formula, space group, case, theory, volume [Å³ per atom], observed
ordered PtSi0.25Ge0.75, Pm, -2.4% equibiaxial strain in (001), PET-OMat-S (machine-learned potential), 18.2, -
YSc2AlN4, I-4m2, -, PBEsol, 11.5, -
Sc2In, P63/mmc, -, AM05, 22.5, -
ordered In0.5Ga0.5Te, R3m, -, PBE+D3(BJ), 32.5, -
Ge2Bi2Te5, Cm, uniaxial strain ∥ [100]: +1.5%, PBEsol, 31.4, -
MgTaNbO6, P-421m, uniaxial strain ∥ [001]: -2.4%, PBEsol, 11.3, -
2H-SiC, P63mc, started as wurtzite, PBEsol, 10.4, volume = 10.34 Å³/atom (diffraction)
KLiTa2O6, R32, -, PBE, 12.3, -
Fe5Co4Pd, P4/m, -, PBEsol, 11.4, -
MgSiP2, R-3m, -, MACE-MPA-0 (machine-learned potential), 16.6, MgSiP2 (I-42d): volume = 20.65 Å³/atom (diffraction)
ordered Ge0.25Si0.75, P-4m2, -, PBEsol, 20.6, -
A15 Nb3Al, Pm-3n, -, CHGNet 0.3.0 (machine-learned potential), 17.7, -
theta-Al2O3, -, +1.5% equibiaxial strain in (001), PBE, 9.9, unstrained Al2O3 (C2/m): volume = 9.37 Å³/atom (diffraction)
In4AlGa3P6As2, Pm, -2.4% biaxial strain in the (001) plane, SevenNet-l3i5 (machine-learned potential), 23.5, -
B2 CoGa, -, uniaxial strain ∥ [110]: -1.2%, PBE, 11.9, unstrained CoGa (Pm-3m): volume = 11.98 Å³/atom (diffraction)
HfZr3Si2Ge2, Pm, -, PET-MAD-S 1.6 (machine-learned potential), 18.0, -